Calculated properties

crystal & symmetry & case & theory & remark & result & experimental value \\
\hline
VIrS4 & P21/c & at 5 GPa & MACE-MPA-0 (machine-learned potential) & - & average volume per atom 15.2 Å^3/atom & - \\
hcp silver & P6_3/mmc & started as hcp & EAM (force field) & - & energy per atom referenced to the P63/mmc structure 0.20 meV atom⁻¹ & - \\
monoclinic As1 In3 P2 & Cm & Cm order with 44% unlike pairs & DFT-PBEsol & - & E_form -0.19 eV/atom & - \\
cubic Mn1 Rh2 Ti1 & Fm-3m & - & DFT-PBEsol & without LO-TO splitting & maximum zone-center phonon frequency (no LO-TO splitting) 240 1/cm & - \\
orthorhombic AlSb (aluminum antimonide) & Cmcm & - & PBEsol+D3(BJ) & doubtful: it relaxed to a cell whose proportions differ from the given one's by over 8% & calculated band gap 0.00 eV & AlSb (F-43m): band gap = 1.65 eV (indirect) \\
cubic ordered Si0.5Sn0.5 & Fm-3m & - & r2SCAN+D3(BJ)-ATM & - & average volume per atom 21.8 Å^3/atom & - \\
trigonal ordered ZnSe0.5Te0.5 & P3m1 & - & DFT-PBEsol & - & lattice parameter a 4.132 Å; c-axis length 6.793 Å; ρ 5.577 g/cc; mean nearest-neighbour (NN) spacing 2.488 Å & - \\
cubic Cu2 In1 Mn1 & Fm-3m & - & DFT-PBE & - & net magnetization 0.94 Bohr magnetons per atom & saturation moment per atom = 1 μB \\
Pt2Ni2GeSi3 & Pm & - & DFT-PBEsol & - & minimum first-shell distance around Ge 2.347 Å; first-shell Ge bond distance (max.) 2.819 Å & - \\
titanium dioxide(B) & C2/m & - & AM05 & - & calculated minimum direct band gap 3.026 eV & TiO2 (anatase, I41/amd): smallest direct gap = 3.5 eV \\
rutile zinc fluoride & - & +3% uniaxial strain along [001], other dimensions held & PBE+D3 & doubtful & directional harmonic mean hole mass ⟨1/m_h*⟩⁻¹ 3.619 m₀ & - \\
tetragonal NiSi2 (nickel disilicide) & I4/mmm & - & DFT-PBE & - & average volume per atom 12.9 Å^3/atom & NiSi2 (Fm-3m): volume = 13.17 Å³/atom (diffraction) \\
trigonal F3 Li1 Na2 & P-3m1 & -1% biaxial strain in the (0001) plane & DFT-PBE & - & strain perpendicular to the (0001) plane 0.578 % & - \\
hexagonal ordered FeSn0.5Si0.5 & P-6m2 & at 6 GPa & DFT-PBE & - & average volume per atom 14.6 Å^3/atom & - \\
orthorhombic Cu3 Nb1 O2 S2 & Cmm2 & - & rSCAN & doubtful: it includes the strain energy of another functional's geometry & E_form -0.93 eV/atom & - \\
YScIn2N4 & Fmmm & +3% uniaxial strain along [010] & DFT-PBE & - & first-shell N bond distance (max.) 2.590 Å; average lateral strain -0.768 % & - \\
rhombohedral Cr2 Hf2 N5 Zr1 & R3m & - & MACE-MPA-0 (machine-learned potential) & - & K_0 227 GPa & - \\
cubic Re1 S1 Te1 & F-43m & - & DFT-PBEsol & - & G_VRH 46.49 GPa; Young's modulus (Voigt–Reuss–Hill average) 117.1 GPa; C11 134.7 GPa; C12 54.32 GPa; C44 51.25 GPa; Poisson's ratio (Hill) 0.259 & - \\
HgMn2SeTe2 & P3m1 & - & DFT (LDA) & not the ground state & net magnetization 1.61 Bohr magnetons per atom & - \\
orthorhombic Cr1 Mn1 S4 & Cmmm & - & DFT-PBEsol & not the ground state & net magnetization 0.80 Bohr magnetons per atom & - \\
trigonal Al1 B2 In1 N4 & P3m1 & on the lattice of GaAlB2N4 & r2SCAN+rVV10 & - & calculated minimum direct band gap 0.324 eV & - \\
zinc-blende indium phosphide & F-43m & - & PET-OMAD-S (machine-learned potential) & - & average volume per atom 25.4 Å^3/atom & volume = 25.41 Å³/atom (diffraction) \\
Ni8Ge3Si & Imm2 & at 3 GPa & DFT-PBEsol & - & first-shell Ni bond distance (max.) 2.637 Å; ΔV/V_0 -1.407 % & - \\
SnAl2 & Pnnm & - & DFT-PBE & without LO-TO splitting & maximum zone-center phonon frequency (no LO-TO splitting) 295 1/cm & - \\